Calculated properties

Crystal & Symmetry & Case & measured & Functional & Remark & Calculated band gap Eg [eV] \\
\hline
Li₂SiSSe₂ & Cmc2₁ & fixed Li₂GeSSe₂ cell & - & optB88-vdW & - & 2.24 \\
BeTe & P4₂/mnm & - & BeTe (zinc blende, F-43m): band gap = 2.8 eV (300 K, indirect, optical reflection) & HSE03 & - & 2.49 \\
BaCaO2 & P63/mmc & - & - & PBEsol & - & 2.83 \\
Cs₂Ni₃Se₄ & Fmmm & - & - & r2SCAN50 & - & 5.25 \\
PtAl & Pnma & - & PtAl (P213): band gap = 0 eV (a metal, no gap) & rMS-RPBEl & - & 0.00 \\
NaAgLiSb & P63mc & - & - & r2SCAN+D3(BJ) & doubtful: the gap is so narrow that the bands may be crossed or inverted & 0.12 \\
LuCuSi & P6₃mc & (0001) biaxial strain, ε∥ = +3%, ε⊥ = 0 & - & HSE06 & - & 0.00 \\
ZnInGaS₄ & I4̄ & - & - & HSE06 & - & 3.00 \\